First-principles data

According to PBE, W3Mn (space group R-3m) has an average DOS within approximately ±0.2 eV of the Fermi level of 0.805 states/eV per atom, a mean magnitude of the group velocity on the Fermi surface of 4.508 10⁵ m/s, a near-EF spin polarization of 38.94 % and a largest local magnetic moment (spin contribution) of 1.519 Bohr magnetons. At the rev-vdW-DF2 level, SnBrI (space group P3m1) shows a crystallographic density Dx of 4.838 g/cm³, an avg. NN distance rNN of 3.080 angstrom, a unit-cell edge length a of 4.410 angstrom, a lattice parameter c of 6.633 angstrom and an average distance from the Sn site to its 6 nearest neighbors of 3.107 angstrom. At the LDA level, a 2D sheet of MnSiS3 (in the ZnSiS3 lattice) shows an average DOS within approximately ±0.2 eV of the Fermi level of 0.449 states/eV per atom, a near-EF spin polarization of -62.23 % and a largest local magnetic moment (spin contribution) of 2.955 Bohr magnetons. At the PBEsol level, ordered Si0.75Ge0.25O2 (space group Cm) shows a mean atomic volume of 9 A^3/atom. According to PBEsol, MgCd2MnS4 (space group Pm) (applied [100]–[001] shear of +3.6%) has an avg. NN distance rNN of 2.433 angstrom, a minimum first-shell coordination distance d_min of Cd of 2.506 angstrom and a maximum distance from Cd to its first-shell neighbors of 2.525 angstrom. According to PBEsol, ordered Sn0.5Si1.5GeC (space group Cm) (under uniaxial strain of +1% in the [001] direction) has a maximum distance from C to its first-shell neighbors of 2.226 angstrom and an average transverse strain of -0.279 %. At the r2SCAN level, BaMg2Pb (space group P4/mmm) shows a mean atomic volume of 32 A^3/atom. According to PBE, ordered ZrSi0.25Ge0.75 (space group Pmm2) has a mean atomic volume of 21 A^3/atom. According to PBE, B2 ScRu (space group Pm-3m) (-1.2% uniaxial strain along [001]) has a lowest optical phonon frequency at Γ (imaginary shown as negative) of 209.9 cm^-1. At the rigid-ion Morse (force field) level, cubic BaSnO3 (space group Pm-3m) (under biaxial strain of -1.2% in the (110) plane) shows a lowest optical phonon frequency at Γ (imaginary shown as negative) of 139.5 cm^-1. At the PBEsol level, IrCo7 (space group P-6m2) shows a ΔHf of 0.1 eV/atom. According to LDA, a 2D sheet of MoS2 (uniaxial strain εxx = +0.5%, x ∥ shortest lattice vector) has an E_vac − E_CBM of 4.2 eV. When unstrained AlAs (zincblende, F-43m) is measured, the static permittivity is 10.1 (300 K). At the PBE level, zinc-blende AlAs (space group F-43m) (-1% biaxial strain in the (001) plane) shows a static εr of 11. Experimentally, Na2In2GeS6 (Cc) has a volume of 25.07 Å³/atom (293 K, diffraction). According to PBE, Na2In2GeS6 (space group Cc) has a mean atomic volume of 27 A^3/atom. At the PBE level, Ag6InSn (space group P4/mmm) (-1.5% biaxial strain in the (001) plane) shows a lattice strain perpendicular to the (001) planes of 2.419 %. According to rev-vdW-DF2, MgGa3 (space group Pm-3m) has an elastic stiffness c44 of 11.74 GPa, a Poisson's ratio νH in the Hill approximation of 0.390, a longitudinal wave speed cL in a polycrystal of 3.501 km s⁻¹, an aggregate shear-wave velocity VS of 1.486 km s⁻¹ and a Debye temperature from elastic constants of 189.3 K.